{"compound": "BaMnO₂S", "space_group": "P4/mmm, no. 123", "method": "PBEsol", "magnetic moment per atom [μB per atom]": 0.65}
{"compound": "NaFeHf₂O₆ (sodium iron hafnium oxide)", "space_group": "I4̄2m, no. 121", "method": "PBEsol", "remark": "not the ground state; doubtful: the gap is so narrow that the bands may be inverted", "reciprocal of the direction-averaged inverse hole effective mass [m_e]": 0.850}
{"compound": "HfZnO₃ (hafnium zinc oxide)", "space_group": "R32, no. 155", "method": "TPSS", "calculated bandgap energy [eV]": 3.46}
{"compound": "HfSeS", "space_group": "P3̄m1, no. 164", "system": "(0001) biaxial strain, ε = -1.5%", "method": "LDA (VWN)", "calculated bandgap energy [eV]": 0.00}
{"compound": "zinc-blende InAs", "system": "(110) biaxial strain, ε∥ = +2.25%, ε⊥ = 0", "method": "PBEsol+D3(BJ)-ATM", "remark": "without LO-TO splitting", "highest phonon wavenumber at q = 0 (without LO–TO splitting) [1/cm]": 205, "experiment": "unstrained InAs (zinc blende, F-43m): highest zone-centre phonon = 217.3 cm⁻¹ (300 K, Raman)"}
{"compound": "rutile TiO₂", "system": "(001) biaxial strain, ε = +1.5%", "method": "PBE", "strain energy [meV/atom]": 4.207, "avg. in-plane stress (+ = tension) [GPa]": 4.713}
{"compound": "ordered Rb₀.₅Li₀.₅CuBr₃", "space_group": "I4̄m2, no. 119", "system": "under 1.5 GPa pressure", "method": "r2SCAN", "lattice constant a [Å]": 7.102, "lattice constant c [Å]": 10.28, "density ρ [g/cm3]": 4.478, "mean nearest-neighbor separation [Å]": 2.638, "mean Rb-site bond distance (CN = 12) [Å]": 3.581}
{"compound": "ordered Ta₀.₅Nb₀.₅", "space_group": "P4/nmm, no. 129", "system": "(001) biaxial strain, ε = -2%", "method": "PBE", "lattice constant a [Å]": 3.247, "lattice constant c [Å]": 13.58, "density ρ [g/cm3]": 12.70, "mean nearest-neighbor separation [Å]": 2.852, "d_min(Ta–first shell) [Å]": 2.854, "longest center-to-vertex distance in the Ta coordination polyhedron [Å]": 2.864}
{"compound": "L10 AuPd", "space_group": "P4/mmm", "method": "EAM (force field)", "Hill shear modulus [GPa]": 37.72, "E_Hill [GPa]": 105.7, "single-crystal elastic constant C11 [GPa]": 240.9, "single-crystal elastic constant C12 [GPa]": 130.7, "single-crystal elastic constant C13 [GPa]": 163.4, "single-crystal elastic constant C33 [GPa]": 200.1}
{"compound": "YTaC2", "space_group": "R-3m", "method": "LDA", "E_form [eV atom⁻¹]": -0.59}
{"compound": "Au₂BiAsO₈", "space_group": "C2, no. 5", "method": "PBE", "d_min(As–first shell) [Å]": 1.786, "longest center-to-vertex distance in the As coordination polyhedron [Å]": 1.857}
{"compound": "α-Zr", "space_group": "P6₃/mmc, no. 194", "system": "shear strain of +1.12% between the [0001] and [11̄00] directions", "method": "PBE", "mean density of states in a window of roughly ±0.2 eV centred on EF [states/eV per atom]": 1.028, "Fermi-surface average of vF [10⁵ m/s]": 3.225, "strain energy [meV/atom]": 0.230, "stress in shear [GPa]": 0.289}
{"compound": "MgCdZnS₃ (magnesium cadmium zinc sulfide)", "space_group": "P3m1, no. 156", "method": "PBEsol", "density ρ [g/cm3]": 3.732, "mean nearest-neighbor separation [Å]": 2.394, "lattice constant a [Å]": 3.964, "lattice constant c [Å]": 9.753, "mean S-site bond distance (CN = 4) [Å]": 2.433}
{"compound": "ordered Sn₀.₁Si₀.₄Ge₀.₅", "space_group": "Cm, no. 8", "system": "ε_[001] = +1.5%, uniaxial", "method": "PBE", "mean atomic volume [Å3/atom]": 23.5}
{"compound": "IrRu₂Co intermetallic", "space_group": "P6̄m2, no. 187", "method": "PBE", "remark": "doubtful: it includes the strain energy of another functional's geometry", "E_form [eV atom⁻¹]": 0.09}
{"compound": "MgAgSb (magnesium silver antimonide)", "space_group": "F4̄3m, no. 216", "method": "PBEsol", "mean atomic volume [Å3/atom]": 22.6, "experiment": "MgAgSb (I-4c2): volume = 22.27 Å³/atom (diffraction)"}
{"compound": "Mg5ZnO6", "space_group": "P-3m1", "method": "PBEsol", "reciprocal of the direction-averaged inverse hole effective mass [m_e]": 1.666}
{"compound": "Hg2Zn5S6Te", "space_group": "R3m", "method": "HSE06", "calculated bandgap energy [eV]": 0.35}
{"compound": "Ni3PtSi4", "space_group": "Pm", "method": "MS2", "mean density of states in a window of roughly ±0.2 eV centred on EF [states/eV per atom]": 0.281}
{"compound": "Sc₃PbC (scandium lead carbide)", "space_group": "Pm3̄m, no. 221", "system": "(001) biaxial strain, ε = -0.75%", "method": "PBE", "mean atomic volume [Å3/atom]": 18.7}
{"compound": "ζ-Nb₂O₅", "method": "PBE", "calculated direct gap Eg,dir [eV]": 2.639, "experiment": "Nb2O5 (orthorhombic, Pbam): band gap = 3.5 eV"}
{"compound": "ordered Cd₀.₅Zn₀.₅S", "space_group": "P3m1, no. 156", "system": "(112̄0) biaxial strain, ε = +3%", "method": "LDA", "electron band mass [m_e]": 0.13}
{"compound": "NiS (nickel sulfide)", "space_group": "Fm3̄m, no. 225", "method": "LDA", "magnetic moment per atom [μB per atom]": 0.00}
{"compound": "ordered MnS₀.₂₅Se₀.₂₅Te₀.₅", "space_group": "R3m, no. 160", "method": "MACE-MPA-0 (machine-learned potential)", "single-crystal elastic constant C44 [GPa]": 11.93, "Poisson's ratio (Voigt–Reuss–Hill average)": 0.322, "polycrystalline P-wave velocity [km/s]": 3.639, "transverse acoustic velocity vT in polycrystalline form [km/s]": 1.863, "Debye temperature ΘD from the average sound velocity [K]": 203.0}
{"compound": "Hf2TiCrN4", "space_group": "P2/m", "system": "+1.5% biaxial strain in the (100) plane", "method": "PBE", "mean density of states in a window of roughly ±0.2 eV centred on EF [states/eV per atom]": 0.438, "spin polarisation in the vicinity of the Fermi level [%]": -8.50, "highest spin magnetic moment among all atomic sites [μB]": 1.636, "strain energy [meV/atom]": 7.102, "avg. in-plane stress (+ = tension) [GPa]": 7.178}
{"compound": "ordered Ga₀.₅Al₀.₅As₀.₂₅Sb₀.₇₅", "space_group": "R3m, no. 160", "system": "ε_[0001] = -0.75%, uniaxial", "method": "LDA", "reciprocal of the direction-averaged inverse hole effective mass [m_e]": 0.110, "strain energy [meV/atom]": 0.503, "σ_uniaxial (tensile > 0) [GPa]": -0.812}
{"compound": "WMo2S4Se2", "space_group": "P3m1", "system": "+1.5% uniaxial strain along [1-100]", "method": "rev-vdW-DF2", "calculated bandgap energy [eV]": 0.45}
{"compound": "Ge₆O", "space_group": "P3̄1m, no. 162", "system": "under 20 GPa pressure", "method": "PBE", "remark": "doubtful: the k-mesh, or the interpolation on it, may be too coarse", "mean density of states in a window of roughly ±0.2 eV centred on EF [states/eV per atom]": 0.414}
{"compound": "MnFeNi₆ intermetallic", "space_group": "P4/mmm, no. 123", "system": "(001) biaxial strain, ε = -0.8%", "method": "LDA", "magnetic moment per atom [μB per atom]": 1.08}
{"compound": "ZrSiO₄", "space_group": "P6₃mc, no. 186", "system": "(0001) biaxial strain, ε = +1%", "method": "PBEsol", "strain energy [meV/atom]": 1.749, "avg. in-plane stress (+ = tension) [GPa]": 1.218}
{"compound": "wurtzite InN", "space_group": "P6₃mc, no. 186", "system": "uniaxial ε_[0001] = -1.5%, ε⊥ = 0", "method": "PBEsol", "lowest optical-branch frequency at the BZ center (negative for an imaginary mode) [1/cm]": 83.57}
{"compound": "ScGe2SbSe5", "space_group": "P3m1", "method": "SevenNet-l3i5 (machine-learned potential)", "remark": "doubtful: it includes the strain energy of another functional's geometry", "E_form [eV atom⁻¹]": -0.61}